Computed values

LiFe2O3 (space group P2)
functional: r2SCAN+U+rVV10
V/N: 9.5 Å³/atom

orthorhombic Cs2CrBr2Cl2 (space group Cmce, No. 64)
functional: DFT-PBE
V/N: 36.0 Å³/atom

tetragonal Li2Mn2OSe2 (space group I4/mmm, No. 139)
functional: DFT-r2SCAN
V/N: 16.3 Å³/atom

trigonal K2Al2Sb2O7 (space group P-3m1, No. 164)
functional: DFT-r2SCAN
V/N: 17.1 Å³/atom
experimental value: volume 17.00 Å³/atom (293 K, diffraction)

CsCo2Cl5 (space group P31m)
functional: r2SCAN+U+rVV10
V/N: 27.1 Å³/atom

rhombohedral SrTi(BO3)2 (space group R-3, No. 148)
functional: DFT-r2SCAN
V/N: 11.3 Å³/atom

Rb2TlInBr6 (space group Fm-3m)
functional: r2SCAN+rVV10
V/N: 37.6 Å³/atom

AsCl6 (space group R-3m)
functional: r2SCAN+D4
V/N: 28.2 Å³/atom